Calculated properties

We ran GFN1-xTB (tight binding) on orthorhombic Si2CGe (space group Pmm2) and found that its density of states within about 0.4 eV of the Fermi energy is 0.150 states/eV per atom.
We ran PW91 on rhombohedral Sn3SiGeC3 (space group R3m) and found that its computed electronic band gap is 0.0 eV.
When the monoclinic GaAlO3 (100) surface (11.9 Å thick) is calculated with PBEsol, the ionization potential (IP) is 7.2 eV.
We ran PET-OMat-S (machine-learned potential) on orthorhombic Hf4TiCrN6 (space group Cmmm) and found that its heat of formation is -1.6 eV atom⁻¹.
We ran revPBE on rock-salt thallium(I) iodide and found that its computed maximum gap around the Fermi energy is 2.398 eV and its computed energy of the lowest unoccupied state relative to the highest occupied state is 2.398 eV. Experiment gives TlI (Cmcm) a band gap of 2.79 eV.
When the Te_{As} defect in tetragonal Mg2AsH (space group P4/mmm) (1 of 8 replaced) is calculated with PBEsol, the density of states within about 0.4 eV of the Fermi energy is 0.066 states/eV per atom.
When the rhombohedral AlCu (10-11) surface (space group R-3m) (9.6 Å thick) is calculated with PBE, the work function is 4.2 eV.
When the (11-20) surface of MgZnSSe (space group P3m1) (8.1 Å film) is calculated with RPBE, the computed electronic band gap is 2.7 eV.
When monoclinic Co2Cu (space group P2/m) is calculated with PBE, the heat of formation is 0.1 eV atom⁻¹.
When a neutral C-on-Si antisite in ZrSiC2 (space group Pmc21) (32-atom cell) is calculated with PBE, the density of states within about 0.4 eV of the Fermi energy is 0.055 states/eV per atom.
We ran rVV10 on FeB-type hafnium monosilicide (space group Pnma) (remark: doubtful: it includes the strain energy of another functional's geometry) and found that its heat of formation is -0.7 eV atom⁻¹. Measurements on HfSi (Pnma) find a formation enthalpy of -34 kcal/mol (298 K, listed as formation energy).
When a 2D slab of rhombohedral BiSbSe2Te (space group R3m) (1 layer thick) is calculated with PBE+D3(BJ), the heat of formation is -0.2 eV atom⁻¹.
We ran PBE on the dhcp potassium metal (10-10) surface (12.2 Å thick) and found that its surface energy γ is 0.1 J/m^2. Experiment gives K (bcc, Im-3m) a mean surface energy of 0.149 J/m².
When orthorhombic V3NbO10 (space group Amm2) is calculated with RPBE (remark: doubtful: it includes the strain energy of another functional's geometry), the heat of formation is -2.2 eV atom⁻¹.
When orthorhombic ordered Zr0.5Ti0.5Si2 (space group F222) is calculated with PBE (remark: doubtful: it includes the strain energy of another functional's geometry), the heat of formation is -0.5 eV atom⁻¹.
We ran LDA (VWN) on berndtite (tin(IV) sulfide) (space group P-3m1) and found that its harmonic mean of the directional hole effective masses is 0.667 mₑ.
When the wurtzite zinc(II) oxide (10-10) surface (8.4 Å thick) is calculated with HSE06@PBE, the computed electronic band gap is 2.7 eV. When bulk ZnO (P63mc) is measured, the band gap is 3.2 eV (300 K).
We ran MACE-MPA-0 (machine-learned potential) on orthorhombic ordered Zr0.2Ti0.8N (space group Immm) and found that its modulus of rigidity (Hill average) is 139.2 GPa, its E_Hill is 351.3 GPa, its Poisson's ratio from the Hill-averaged bulk and shear moduli is 0.262, its longitudinal acoustic velocity (polycrystalline average) is 8.659 km/s, its aggregate shear-wave velocity VS is 4.915 km/s and its elastic Debye temperature θD is 751.0 K.
When the Al_{Zn} defect in trigonal ordered Mg0.5Zn0.5O (space group P3m1) (x_Al = 25%) is calculated with r2SCAN, the cell length a is 3.266 Å, the lattice parameter c is 5.127 Å and the average distance from the dopant site to its 4 nearest neighbors is 1.799 Å.
When the Sb_{Ge} defect in rhombohedral Mg2SnGeO6 (space group R3) (1 of 4 replaced) is calculated with PBE+D3(BJ), the computed maximum gap around the Fermi energy is 2.438 eV and the computed energy of the lowest unoccupied state relative to the highest occupied state is 0.000 eV.
When beta-GaSe (space group P63/mmc) is calculated with HSE06@PBE, the computed maximum gap around the Fermi energy is 1.637 eV and the computed energy of the lowest unoccupied state relative to the highest occupied state is 1.637 eV. When it is measured, the band gap is 2.01 eV (295 K, photoluminescence peak).
We ran LAK on orthorhombic ordered Ga0.4Al0.6Sb (space group Imm2) (remark: doubtful: it includes the strain energy of another functional's geometry) and found that its heat of formation is -0.3 eV atom⁻¹.
We ran LDA on the trigonal MgBeO2 (11-20) surface (space group P3m1) (13.5 Å thick) and found that its ionization potential (IP) is 5.5 eV.
We ran PET-OMat-S (machine-learned potential) on Sn substituting for Bi in GdPtBi (space group F-43m) (1 in 8) and found that its energy of substitution is -0.2 eV.